Simulation summary

Compound	Space group	Case	Functional	Remark	Result	lab value
GaAl₄As₅	I4̄m2, #119	in the GaAl₄P₅ lattice	GGA-PBEsol	-	calculated bandgap 1.11 eV	-
pyrite-type stannic oxide	Pa3̄, #205	uniaxial strain ∥ [111]: +0.5%	r²SCAN	-	lowest zone-center optical phonon frequency (negative if imaginary) 109.3 cm⁻¹	-
AgCdCl₃	C2/m, #12	-	PET-OMAD-S (machine-learned potential)	-	formation energy per atom -0.83 eV atom⁻¹	-
In4GaP4Sb	Imm2	at 6 GPa	GFN1-xTB (tight binding)	-	lowest zone-center optical phonon frequency (negative if imaginary) -47.16 cm⁻¹	-
MoW₃	Immm, #71	-	r²SCAN+SOC	-	average volume per atom 15.9 Å3/atom	-
Sr₄TiSnO₈	C2/m, #12	-	SevenNet-0 (machine-learned potential)	-	average volume per atom 14.7 Å3/atom	-
LuCuSn	P63/mmc	-	HSE	-	lowest zone-center optical phonon frequency (negative if imaginary) -104.9 cm⁻¹	-
magnesium metasilicate	Ibam, #72	-	SevenNet-0 (machine-learned potential)	-	B_0 119 GPa	MgSiO3 (low-pressure clinoenstatite): bulk modulus = 111.1 GPa (300 K, isothermal)
Zr4Cu	I4/mmm	-	HSE	without LO-TO splitting	ω_max(Γ) 195 cm⁻¹	-
cubic antiperovskite K₃OI	-	-	r²SCAN+D4	-	formation energy per atom -1.49 eV atom⁻¹	-
LaRhGe3	I4mm	-	HSE	-	calculated bandgap 0.00 eV	band gap = 0 eV (a metal, no gap)
Li₂ZnSnSe₂Te₂	C2, #5	-	B3PW91	-	average volume per atom 28.0 Å3/atom	-